{"formula": "MgNiAu2O6", "sg": "No. 15", "xc": "r2SCAN+U", "ρλ product along the least favorable axis [×10⁻¹⁶ Ω m²]": 118, "spin polarization of the current [%]": 100}
{"formula": "Rb3Ac2PuTe6", "sg": "No. 12", "xc": "r2SCAN+rVV10", "4p orbital population per Rb atom (occupied states)": 6.0, "VBM-referenced center of mass of the occupied Rb 4p partial DOS [eV]": -11.06, "6d orbital population per Ac atom (occupied states)": 1.8, "5f orbital population per Ac atom (occupied states)": 0.4, "VBM-referenced center of mass of the occupied Ac 5f partial DOS [eV]": -2.31, "6d orbital population per Pu atom (occupied states)": 2.0}
{"formula": "K2NaCaBr5", "sg": "No. 36", "xc": "hybrid DFT (HSE06)", "calculated electronic band gap [eV]": 5.4}
{"formula": "ScCrAsO6", "sg": "No. 102", "xc": "r2SCAN+U", "E above hull [meV per atom]": 135, "D_calc [g/cm³]": 4.89}
{"formula": "Ni3Mn(PO4)4", "sg": "No. 6", "xc": "r2SCAN+U", "principal component of the electric field gradient at the manganese site [×10²¹ V/m²]": -2.67, "EFG asymmetry parameter η at the Mn site": 0.78, "Mn quadrupolar coupling constant CQ (absolute value) [MHz]": 21.3, "frequency of the uppermost Mn NQR line [MHz]": 5.84}
{"formula": "MgHf4N5", "sg": "No. 87", "xc": "DFT (r2SCAN)", "ωp [eV]": 6.21, "Fermi velocity vF (rms) [×10⁵ m/s]": 9.68, "λ × ρ0 [×10⁻¹⁶ Ω m²]": 12.5, "min. plasma freq. [eV]": 5.27, "ħω_p (max) [eV]": 7.76, "ρ × λ (best axis) [×10⁻¹⁶ Ω m²]": 8.15}
{"formula": "Li3YI6", "sg": "C2", "xc": "r2SCAN shifted to the HSE06 gap with spin–orbit coupling", "direct-transition absorption onset at α = 1 × 10⁴ cm⁻¹ [eV]": 4.00, "calculated absorption onset relative to the band gap [eV]": 0.28, "direct-transition absorption onset at α = 10 × 10⁴ cm⁻¹ [eV]": 4.22, "direct contribution to the absorption coefficient at 589 nm [per μm]": 0.00, "photovoltaic efficiency limit of a 0.5 μm film from direct optical transitions [%]": 0.0}
{"formula": "Mn3Nb(PO4)4", "sg": "No. 1", "xc": "r2SCAN+U", "E above hull [meV per atom]": 69, "D_calc [g/cm³]": 3.58}
{"formula": "Ca5PdAg2", "sg": "No. 55", "xc": "DFT (r2SCAN)", "Re(ε) at 633 nm": -10, "imaginary part of the dielectric function at 633 nm": 7.6}
{"formula": "Ba2Mg3In5", "sg": "No. 115", "xc": "DFT (r2SCAN)", "Re(ε) at 633 nm": -4.4, "imaginary part of the dielectric function at 633 nm": 21}
{"formula": "La5Pd2Ga", "sg": "No. 140", "xc": "DFT (r2SCAN)", "ρλ product along the least favorable axis [×10⁻¹⁶ Ω m²]": 52.5}
{"formula": "Zr2Pd2Cu", "sg": "No. 127", "xc": "DFT (r2SCAN)", "lightness (L*)": 76, "redness (a*)": 0.00, "CIE 1976 b* coordinate": 1, "C* (CIELAB color)": 1}
{"formula": "TlIn2CrBr6", "sg": "No. 14", "xc": "r2SCAN+U+rVV10", "3d orbital population per Cr atom (occupied states)": 4.5, "VBM-referenced center of mass of the occupied Cr 3d partial DOS [eV]": -2.97, "4p orbital population per Br atom (occupied states)": 5.3, "VBM-referenced center of mass of the occupied Br 4p partial DOS [eV]": -2.62}
{"formula": "CrCoNi2", "sg": "No. 119", "xc": "DFT (r2SCAN)", "mean Cr Bader volume [Å³]": 9.8, "mean Co Bader volume [Å³]": 11.3, "mean Ni Bader volume [Å³]": 11.5}
{"formula": "Y2NiPdGa4", "sg": "No. 38", "xc": "DFT (r2SCAN)", "interband imaginary permittivity ε″ at 3 eV": 12, "interband imaginary permittivity ε″ at 5 eV": 10}
{"formula": "Li2AcUF8", "sg": "No. 82", "xc": "r2SCAN+U shifted to the HSE06 gap", "n(E ⊥ c) at 589 nm": 1.56, "refractive index at 589 nm for light polarized along c": 1.59}
{"formula": "Sr2Ni3Zn2", "sg": "C2/m", "xc": "DFT (r2SCAN)", "elastic tensor component C11 [GPa]": 85.3, "elastic tensor component C12 [GPa]": 32.1, "elastic tensor component C13 [GPa]": 31.2, "elastic tensor component C22 [GPa]": 119, "elastic tensor component C23 [GPa]": 42.1, "elastic tensor component C33 [GPa]": 105}
{"formula": "RbNpI4", "sg": "No. 2", "xc": "r2SCAN+rVV10", "in-plane mh* [m₀]": 4.8, "mh* (DOS) [m₀]": 3.0, "valence-band effective DOS at 300 K [cm⁻³]": 1.3e+20, "ΔE to next VB (same spin) [eV]": 0.10, "absolute VBM↑–VBM↓ separation [eV]": 0.95}
{"formula": "CsCl-type HoMg", "xc": "DFT (r2SCAN)", "atomic volume [Å³ per atom]": 27, "experimental value": "volume 26.79 Å³/atom (diffraction)"}
{"formula": "C2H5N4O3PZn", "sg": "No. 14", "xc": "r2SCAN+rVV10", "mean Zn Bader volume [Å³]": 11.0, "mean C Bader volume [Å³]": 5.5, "mean P Bader volume [Å³]": 3.7, "mean O Bader volume [Å³]": 16.7, "mean N Bader volume [Å³]": 18.2, "mean H Bader volume [Å³]": 4.1}
{"formula": "BaTi2As2", "sg": "No. 139", "xc": "DFT (r2SCAN)", "mean atoms-in-molecules (AIM) charge on Ba [e]": 1.32, "mean atoms-in-molecules (AIM) charge on Ti [e]": 1.15, "mean atoms-in-molecules (AIM) charge on As [e]": -1.81}
{"formula": "V2Ni9Al", "sg": "No. 123", "xc": "DFT (r2SCAN)", "ρλ product along the least favorable axis [×10⁻¹⁶ Ω m²]": 46.2}
{"formula": "CaCrZr2N4", "sg": "No. 63", "xc": "DFT (r2SCAN)", "largest on-site spin moment (sphere-integrated) [μB]": 1.75}
{"formula": "Cs2HgTeBr6", "sg": "No. 225", "xc": "r2SCAN+rVV10", "N(EF) [per eV per atom]": 0.033}
{"formula": "Ca2WMoO6", "sg": "No. 12", "xc": "r2SCAN+U", "magnitude of the spin contribution to the tungsten magnetic moment in the presence of SOC [μB]": 0.36, "magnitude of the spin contribution to the molybdenum magnetic moment in the presence of SOC [μB]": 1.64, "spin contribution to the total magnetic moment with SOC [μB per formula unit]": 2.02}
{"formula": "Rb2AuBr7", "sg": "No. 139", "xc": "r2SCAN+rVV10", "ab-plane effective electron mass [m₀]": 0.22}
{"formula": "Ti2CrAg", "sg": "No. 123", "xc": "DFT (r2SCAN)", "Re(ε) at 633 nm": -0.50, "imaginary part of the dielectric function at 633 nm": 24}
{"formula": "BaAg2GaF8", "sg": "No. 2", "xc": "DFT (r2SCAN)", "magnetization M [Bohr magnetons per atom]": 0.0}
{"formula": "La3Pd2Zn2Si4", "sg": "No. 71", "xc": "DFT (r2SCAN)", "Re(ε) at 633 nm": 8.1, "imaginary part of the dielectric function at 633 nm": 16}
{"formula": "Ba2MgIn3", "sg": "No. 8", "xc": "DFT (r2SCAN)", "R(450 nm) [%]": 56, "R(550 nm) [%]": 56, "R(633 nm) [%]": 56, "R(650 nm) [%]": 56}
{"formula": "CaMn3(P2O7)2", "sg": "No. 14", "xc": "r2SCAN+U", "rigidity modulus [GPa]": 42.6, "Young's modulus [GPa]": 111, "transverse contraction ratio": 0.30, "D_calc [g/cm³]": 3.51, "inverse volume compressibility [GPa]": 89.5, "universal anisotropy factor AU": 0.29}
{"formula": "Zr2Mn", "sg": "No. 164", "xc": "DFT (r2SCAN)", "N(EF) [per eV per atom]": 0.67}